## O₂Zr (space group P4₂/nmc, No. 137), +1.6% [100] uniaxial strain, lateral dimensions fixed
DFT-PBEsol results
softest optical mode frequency at q = 0 (negative if unstable): 67.91 1/cm
one-third of the trace of the high-frequency dielectric tensor: 5.598
directionally averaged long-wavelength refractive index: 2.366
expt.: O2Zr (tetragonal, P42/nmc): refractive index 2.05 (film, visible region, approximate); unstrained O2Zr (tetragonal, P42/nmc): electronic permittivity 4.9 (average over directions)

## HfNb5Ti4Si6 (space group Amm2)
DFT-PBEsol results
electronic DOS in a window of about ±0.4 eV centered on the Fermi energy: 0.737 states/eV per atom

## ordered AlP₀.₂₅As₀.₇₅ (space group Pmm2, No. 25)
DFT (LDA) results
CBM effective mass: 0.36 m_e

## ordered Sn₀.₅Ge₀.₅OS (space group Cmmm, No. 65), under 12 GPa
MACE-MPA-0 (machine-learned potential) results
atomic volume: 14.4 Å^3/atom

## ordered Sn₀.₅Ge₁.₅SiN₄ (space group Pm, No. 6)
DFT-PBE results
remark: doubtful
ΔHf: -0.22 eV/atom

## LiInCl4 (space group R-3m), at 4 GPa
DFT-PBEsol results
softest optical mode frequency at q = 0 (negative if unstable): -68.49 1/cm

## Bi₂GeSb₂Te₇ (space group P3̄m1, No. 164)
rev-vdW-DF2 results
cell parameter a: 4.345 Å
length of lattice vector c: 23.83 Å
mass per unit volume: 6.935 g/cm³
avg. NN distance rNN: 3.060 Å

## Pb3Hf2TiO9 (space group P4/mmm)
DFT-PBE results
atomic volume: 13.8 Å^3/atom

## Cu2MnSnSe4 (space group Amm2)
DFT-PBE results
atomic volume: 24.3 Å^3/atom

## EuGd₂Se₄ (space group I4̄2d, No. 122)
PBE+U results
max. atomic spin moment ms: 6.870 μ_B

## ordered ScGa₀.₅Al₀.₅O₃ (space group R3, No. 146)
SevenNet-l3i5 (machine-learned potential) results
softest optical mode frequency at q = 0 (negative if unstable): 165.0 1/cm

## Au10CdSn (space group C2)
SevenNet-l3i5 (machine-learned potential) results
ΔHf: -0.07 eV/atom

## Sn2HfRuO6 (space group P4/mmm), at 4 GPa
SevenNet-l3i5 (machine-learned potential) results
atomic volume: 13.0 Å^3/atom

## CaSrTi2O6 (space group P4/mmm), at 6 GPa
GLLB-SC results
CBM effective mass: 0.70 m_e

## CrHf₂N₃ (space group P3̄m1, No. 164), (0001) in-plane biaxial strain of +4.5%
PET-OMat-S (machine-learned potential) results
strain-induced change in total energy: 53.14 meV/atom
mean in-plane normal stress in the tension-positive convention: 17.85 GPa

## Ag₅InSbSn (space group Pmm2, No. 25), (001) in-plane biaxial strain of -1.5%
PW91 results
atomic volume: 21.0 Å^3/atom

## MoSeTe (space group P6̄m2, No. 187)
PBE+D3(BJ) results
atomic volume: 21.8 Å^3/atom

## cubic SeZn
PBEsol+D3(BJ) results
atomic volume: 21.7 Å^3/atom
expt.: volume 22.55 Å³/atom (diffraction)

## In₃O₆Sc (space group R3, No. 146), (0001) in-plane biaxial strain of -3%
DFT-PBE results
cell parameter a: 5.358 Å
length of lattice vector c: 15.17 Å
mass per unit volume: 6.414 g/cm³
avg. NN distance rNN: 2.098 Å
shortest Sc–X distance (X in the first shell): 2.059 Å
largest Sc–ligand distance in the first coordination shell: 2.199 Å

## Se₄SnW (space group P6̄m2, No. 187)
PBE+D3(BJ) results
bulk resistivity × MFP, c direction: 268.4 10⁻¹⁶ Ω m²

## In2Al4N5Sb (space group P3m1), at 1 GPa
rev-vdW-DF2 results
electronic DOS in a window of about ±0.4 eV centered on the Fermi energy: 0.114 states/eV per atom

## ordered Cd₀.₆₂₅Zn₀.₃₇₅S₀.₅Se₀.₅ (space group Cm, No. 8)
HSE06+D3(BJ) results
calculated band gap Eg: 1.80 eV

## ordered K₁.₅Li₀.₅O (space group Pn3̄m, No. 224)
DFT (LDA) results
remark: doubtful: it includes the strain energy of another functional's geometry
ΔHf: -1.38 eV/atom

## TaTe₂, 2D form, keeping the PtTe₂ lattice
revPBE results
work function: 4.50 eV